First-principles data

Task: estimate the PBE+D3(BJ) result for MoSeTe (P3m1) (+0.75% biaxial strain in the (0001) plane).
Answer: strain energy 1.304 meV/atom and ⟨σ_∥⟩ (tension positive) 1.371 GPa

Q: What does GW (G0W0@PBEsol) give for BiScO3 (R3c) (-1% biaxial strain in the (0001) plane)?
A: The theoretical energy gap is 4.0 eV.

Task: estimate the PBE result for elemental chromium (Cr) (Fm-3m, cubic).
Answer: atomic volume 12 Å³ per atom
Experiment gives Cr (Fm-3m) a volume of 12.46 Å³/atom (diffraction).

Task: estimate the PBEsol result for YGa3Al4N8 (Pm, monoclinic).
Answer: density 4.625 g cm⁻³, average nearest-neighbor distance 1.921 Å, lattice parameter a 5.575 Å, unit cell dimension b 3.217 Å, unit-cell edge length c 10.37 Å and cell angle beta (conventional cell) 90.70 deg

Task: estimate the PBE+D3(BJ) result for ZnSnO2 (P4mm, tetragonal).
Answer: static dielectric constant 13

Q: What does EAM (force field) give for Fe2PtPd3Ni2 (Pmm2, orthorhombic) (remark: without LO-TO splitting)?
A: The highest Γ-point phonon frequency is 249 cm^-1.

Q: What does r2SCAN give for neodymium monoselenide (NdSe) (Fm-3m, cubic) (with the lattice vectors of NdTe)?
A: The net magnetic moment μ is 2.0 μ_B/atom.

Task: estimate the PBE result for PtPdGe2 (Pmn21, orthorhombic) (under 7.5 GPa).
Answer: longest Pd bond length in the first coordination shell 2.968 Å and volume change -4.797 %

Task: estimate the PBEsol result for ordered Mg0.75Cd0.25O (Pm-3m, cubic) (under biaxial strain of +2% in the (110) plane, other dimensions fixed).
Answer: lowest zone-center optical phonon frequency (negative if imaginary) 133.0 cm^-1, one-third of the trace of the high-frequency dielectric tensor 4.053 and static refractive index n(0) averaged over directions 2.013

Q: What does PBE+D2 give for bcc elemental tin (Im-3m, cubic)?
A: The electronic DOS in a window of about ±0.4 eV centered on the Fermi energy is 0.599 states/eV per atom.

Task: estimate the HSE06@PBE result for a sheet of MoS2.
Answer: E_vac − E_CBM 3.9 eV

Task: estimate the LDA result for Pd2Co2GeSi (P-6m2) (remark: not the ground state).
Answer: electronic DOS in a window of about ±0.2 eV centered on the Fermi energy 0.697 states/eV per atom, near-E_F spin polarization -17.83 % and maximum local spin moment 0.304 μB

Q: What does PET-OMat-S (machine-learned potential) give for rock-salt vanadium(IV) carbide (Fm-3m, cubic) ((001) in-plane biaxial strain of -2%)?
A: The strain energy is 15.37 meV/atom and the ⟨σ_∥⟩ (tension positive) is -14.46 GPa.

Q: What does r²SCAN+D4 give for In3GaSe3S (P3m1, trigonal)?
A: The CBM effective mass is 0.13 m₀.

Task: estimate the WC result for α-MoB2 (P6/mmm).
Answer: electronic DOS in a window of about ±0.2 eV centered on the Fermi energy 0.497 states/eV per atom and mean magnitude of the group velocity on the Fermi surface 6.393 10⁵ m/s

Q: What does PBE give for TaNbSe3 (P21/m, monoclinic) (+3% axial strain in the [010] direction)?
A: The theoretical energy gap is 0.0 eV.